Computed values

| compound | space group | case | method | remark | result | expt. |
|---|---|---|---|---|---|---|
| W2Mo2SSe7 | P3m1 | neutral S interstitial, 36-atom cell | PBE0@PBE | - | computed widest band gap in the vicinity of the Fermi level 1.425 eV; computed HOMO-LUMO energy gap ΔE_HL 1.425 eV | - |
| Pb3CdSSe3 | R3m | neutral Pb-on-S antisite, 32-atom cell | HSE03 | - | computed widest band gap in the vicinity of the Fermi level 0.485 eV; computed HOMO-LUMO energy gap ΔE_HL 0.028 eV | - |
| ScIn2GaO6 | #146 | Al incorporated on the Ga sublattice, 1 in 4 | revPBE | - | computed widest band gap in the vicinity of the Fermi level 2.618 eV; computed HOMO-LUMO energy gap ΔE_HL 2.618 eV | - |
| Cd3ZnS2Se2 | P1 | - | DFT (PBE) | - | computed widest band gap in the vicinity of the Fermi level 0.748 eV; computed HOMO-LUMO energy gap ΔE_HL 0.748 eV | - |
| Ge2ZrTiO8 | #21 | neutral O monovacancy (next to 2 Ge, 2 O and 1 Ti), 36-atom cell | hybrid DFT (HSE06) | - | computed widest band gap in the vicinity of the Fermi level 2.713 eV; computed HOMO-LUMO energy gap ΔE_HL 2.713 eV | - |
| GeSi3 | Pmma | neutral Ge interstitial, 32-atom cell | GFN1-xTB (tight binding) | - | computed widest band gap in the vicinity of the Fermi level 0.224 eV; computed HOMO-LUMO energy gap ΔE_HL 0.000 eV | - |
| AlP | #119 | under -0.8% of biaxial strain in the (001) plane | DFT (PBEsol) | - | computed widest band gap in the vicinity of the Fermi level 1.421 eV; computed HOMO-LUMO energy gap ΔE_HL 1.421 eV | unstrained AlP (zincblende, F-43m): band gap = 2.49 eV (0 K, indirect) |
| CaBi2O4 | #74 | - | HSE06@PBE | - | computed widest band gap in the vicinity of the Fermi level 2.498 eV; computed HOMO-LUMO energy gap ΔE_HL 2.498 eV | - |
| Mg3Zn2CdO6 | #157 | - | r2SCAN+rVV10 | - | computed widest band gap in the vicinity of the Fermi level 1.789 eV; computed HOMO-LUMO energy gap ΔE_HL 1.789 eV | - |
| MoSeS | #164 | Sb incorporated on the S sublattice (site 1 of 2), 1 in 12 | SCAN | - | computed widest band gap in the vicinity of the Fermi level 0.334 eV; computed HOMO-LUMO energy gap ΔE_HL 0.000 eV | MoSeS (Janus 1H monolayer, P3m1): optical gap = 1.75 eV (monolayer, 77 K, photoluminescence) |
| H2CuSO5 | P-1 | N substituting for O (site 2 of 5), 10% N | LDA+U | - | computed widest band gap in the vicinity of the Fermi level 2.820 eV; computed HOMO-LUMO energy gap ΔE_HL 0.232 eV | - |
| Ga5AlN6 | Cm | - | PBE0@PBE | - | computed widest band gap in the vicinity of the Fermi level 4.259 eV; computed HOMO-LUMO energy gap ΔE_HL 4.259 eV | - |
| Al2AsP | #115 | - | hybrid DFT (HSE06) | - | computed widest band gap in the vicinity of the Fermi level 1.947 eV; computed HOMO-LUMO energy gap ΔE_HL 1.947 eV | - |
| gamma-GaSe | - | - | HSE06@PBE | - | computed widest band gap in the vicinity of the Fermi level 1.517 eV; computed HOMO-LUMO energy gap ΔE_HL 1.517 eV | band gap = 2.1 eV (Photoluminescence) |
| LiMgH3 | R3c | neutral Mg-on-Li antisite, 70-atom cell | hybrid DFT (HSE06) | - | computed widest band gap in the vicinity of the Fermi level 4.565 eV; computed HOMO-LUMO energy gap ΔE_HL 0.000 eV; net spin magnetic moment per cell 1 μB; maximum site-projected spin moment 0.018 μB | - |
| 2H-WS2 | - | F incorporated on the S sublattice, under +2.4% of biaxial strain in the (0001) plane, 1 in 16 | hybrid DFT (HSE06) | doubtful: the moment doesn't fit the electron count, so bands are partly filled on this k-mesh | computed widest band gap in the vicinity of the Fermi level 0.452 eV; computed HOMO-LUMO energy gap ΔE_HL 0.000 eV; net spin magnetic moment per cell 0.500 μB; maximum site-projected spin moment 0.147 μB | undoped WS2 (P63/mmc): band gap = 1.3 eV (approximate) |
| HfZrO4 | #7 | - | PBE0 | - | computed widest band gap in the vicinity of the Fermi level 6.135 eV; computed HOMO-LUMO energy gap ΔE_HL 6.135 eV | - |
| Li4Co3OF8 | #8 | - | HSE03 | - | computed widest band gap in the vicinity of the Fermi level 3.487 eV; computed HOMO-LUMO energy gap ΔE_HL 3.487 eV; maximum site-projected spin moment 2.662 μB | - |
| SnSb2Te4 | - | Bi incorporated on the Sb sublattice in a sheet, 1 in 8 | HSE06@PBE | - | computed widest band gap in the vicinity of the Fermi level 0.896 eV; computed HOMO-LUMO energy gap ΔE_HL 0.896 eV | - |
| cristobalite-type BPO4 | I-4 | neutral P interstitial, 30-atom cell | DFT (PBEsol) | doubtful | computed widest band gap in the vicinity of the Fermi level 1.898 eV | - |
| Ge5Si3 | #25 | - | GFN1-xTB (tight binding) | - | computed widest band gap in the vicinity of the Fermi level 0.311 eV; computed HOMO-LUMO energy gap ΔE_HL 0.311 eV | - |
| CsRbNi2Cl6 | #187 | neutral F interstitial, 30-atom cell | HSEsol | - | computed widest band gap in the vicinity of the Fermi level 2.599 eV; computed HOMO-LUMO energy gap ΔE_HL 0.351 eV; net spin magnetic moment per cell 11 μB; maximum site-projected spin moment 1.660 μB | - |
| ScInN2 | #166 | under +1.6% of biaxial strain in the (0001) plane ({111} on the underlying cubic axes) | PBE0 | - | computed widest band gap in the vicinity of the Fermi level 3.931 eV; computed HOMO-LUMO energy gap ΔE_HL 3.931 eV | - |
| Mo4S4SeTe3 | #6 | - | PBE0 | - | computed widest band gap in the vicinity of the Fermi level 1.963 eV; computed HOMO-LUMO energy gap ΔE_HL 1.963 eV | - |
| LiSbS2 | C2/c | neutral S vacancy, 32-atom cell | PBE0 | - | computed widest band gap in the vicinity of the Fermi level 1.309 eV; computed HOMO-LUMO energy gap ΔE_HL 1.309 eV | - |
| Al5BN6 | #146 | Si incorporated on the B sublattice, 1 in 4 | PBE+D3 | - | computed widest band gap in the vicinity of the Fermi level 4.320 eV; computed HOMO-LUMO energy gap ΔE_HL 0.000 eV | - |
| rocksalt NaF | - | - | HSEsol | - | computed widest band gap in the vicinity of the Fermi level 8.373 eV; computed HOMO-LUMO energy gap ΔE_HL 8.373 eV | band gap = 11.6 eV (NaCl structure) |
| GaAlInN3 | #156 | - | HSE06@PBE | - | computed widest band gap in the vicinity of the Fermi level 2.585 eV; computed HOMO-LUMO energy gap ΔE_HL 2.585 eV | - |
| pyrite-type ZnSe2 | Pa-3 | - | PBE+D3(BJ) | - | computed widest band gap in the vicinity of the Fermi level 0.721 eV; computed HOMO-LUMO energy gap ΔE_HL 0.721 eV | - |
| BN | P3m1 | Zn substituting for B (site 1 of 2), under +1% of biaxial strain in the (0001) plane, 1 in 18 | DFT (LDA) | - | computed widest band gap in the vicinity of the Fermi level 2.751 eV; computed HOMO-LUMO energy gap ΔE_HL 0.000 eV | undoped BN (hexagonal, P63/mmc): band gap = 5.9 eV (direct) |
| Ga2AlAs3 | P1 | - | DFT (PBEsol) | - | computed widest band gap in the vicinity of the Fermi level 0.633 eV; computed HOMO-LUMO energy gap ΔE_HL 0.633 eV | - |
| Ga3PAs2 | #8 | - | hybrid DFT (HSE06) | - | computed widest band gap in the vicinity of the Fermi level 1.587 eV; computed HOMO-LUMO energy gap ΔE_HL 1.587 eV | - |